Calculated properties

DFT (PBEsol) run on Fe2MgO4 (I41/amd), uniaxial strain ∥ [100]: -1.6% finished: calculated band gap E_g = 0.0 eV
PET-OMat-S (machine-learned potential) run on Zn2SSe (P3m1), +2% biaxial strain in the (0001) plane finished: E_strain = 6.816 meV/atom, mean biaxial stress (tension positive) = 2.410 GPa
DFT (PBE) run on Al2N3Y (Immm) finished: volume = 11 Å^3/atom
WC run on SnGe (P63mc) finished: compression modulus = 53 GPa
DFT (PBE) run on LuO4Ta (I-4m2) finished: volume = 14 Å^3/atom [lab value: LuO4Ta (P2/c): volume 11.92 Å³/atom (diffraction)]
PBE+D3(BJ) run on N2SnZn (P-6m2), same cell size and shape as ZnGeN2 finished: average distance from each atom to its closest neighbor = 1.878 Å, mean distance between the tin site and the 3 closest atoms = 1.878 Å
r2SCAN meta-GGA run on GaIn3Se4 (I-42m) finished: volume = 27 Å^3/atom
DFT (PBE) run on N2OSi2 (Cmc21), [001]–[100] shear strain: +3% finished: E_strain = 2.024 meV/atom, shearing stress (τ) = 1.774 GPa
DFT (PBE) run on C3Ge2Si3 (Cmm2), under biaxial strain of +0.75% in the (001) plane finished: volume = 14 Å^3/atom
PBE+D3(BJ) run on GeSeSnTe, 2D slab, uniaxial ΔL/L_0 = +0.8% along the in-plane direction orthogonal to a shortest lattice vector (remark: doubtful) finished: electron affinity χ = 3.5 eV
PBE+U run on Cu4Cr3NiO8 (C2/m) finished: net magnetic moment μ = 0.1 μB per atom
PBE+U run on V3Fe2PbO8 (Ama2) finished: formation energy per atom = -1.9 eV atom⁻¹